Within PBEsol, C3H12GaN (R3m) is found to have a harmonic mean of the directional hole effective masses of 1.832 m_0.
Within PBEsol, Zr6PtSn (Pm-3) is found to have a VRH Poisson's ratio of 0.310, a longitudinal wave velocity of the polycrystalline aggregate of 4.782 km/s, a transverse acoustic velocity vT in polycrystalline form of 2.510 km/s and a Debye characteristic temperature from elastic data of 305.9 K.
tetragonal Cu₃Ga₂Sb (P4/mmm) was studied in r²SCAN, where its volume per atom equals 15.7 Å3/atom.
orthorhombic NbAg₂ (Immm) was studied in vdW-DF2, where its lowest ω_opt(Γ) (< 0 if imaginary) equals 69.99 cm^-1.
Within r²SCAN+D3(BJ)-ATM, 6R-tantalum(IV) selenide (R3m) (at a pressure of 4.5 GPa) is found to have a volume per atom of 20.3 Å3/atom. Experiment gives TaSe2 (P63/mmc) at ambient pressure a volume of 21.67 Å³/atom (diffraction).
Within r²SCAN, In2PAs (P3m1) is found to have a volume per atom of 22.2 Å3/atom.
rhombohedral ScIn₃S₆ (R3̄) was studied in PBEsol, where its electron effective mass m* equals 0.15 m_0.
Within r²SCAN+D3(BJ), orthorhombic GaSeS (Pmna) is found to have an electron effective mass m* of 0.58 m_0.
orthorhombic copper difluoride (CuF₂) (Cmce) (at the lattice parameters of AuF₂) was studied in r²SCAN+D3(BJ), where its mean distance to the closest neighbouring atom equals 1.999 Å and its ⟨d⟩ from the Cu site to its 4 NNs equals 1.999 Å.
Within PET-MAD-S 1.6 (machine-learned potential), tetragonal CaP₂S₄ (I4/m) is found to have a volume per atom of 23.4 Å3/atom.
tetragonal zinc diarsenide (ZnAs₂) (I4₁22) was studied in PBEsol, where its volume per atom equals 20.8 Å3/atom. In experiments on ZnAs2 (P21/c), the volume is 23.29 Å³/atom (diffraction).
tetragonal calcium titanium trioxide (-4.5% isotropic strain within the (001) plane) was studied in PBEsol, where its strain energy Es equals 51.13 meV/atom and its average in-plane normal stress (+ tensile, − compressive) equals -17.64 GPa.
Within r²SCAN, tetragonal MgLa₂Li₃Al₄ (P4̄m2) is found to have a volume per atom of 22.5 Å3/atom.
Within LDA, CO2 (P42/mnm) (at 8 GPa) is found to have a volume per atom of 9.4 Å3/atom. As measured, CO2 (Pa-3) at ambient pressure has a volume of 14.82 Å³/atom (150 K, diffraction).
monoclinic NiSn (C2/m) was studied in MACE-MPA-0 (machine-learned potential), where its K0 equals 113 GPa.
monoclinic C₄Cl₆Ge₂O₄Ru (P2₁/c) (at a pressure of 3 GPa) was studied in HSE06+D3, where its lattice parameter a equals 7.958 Å, its unit-cell parameter b equals 9.530 Å, its unit-cell parameter c equals 11.02 Å, its calculated density equals 2.950 g/cm³, its mean distance to the closest neighbouring atom equals 1.659 Å and its minimum first-shell distance around O equals 1.129 Å. In the lab, C4Cl6Ge2O4Ru (P21/c) shows b = 10.025 Å (X-ray diffraction, on the paper's own axes).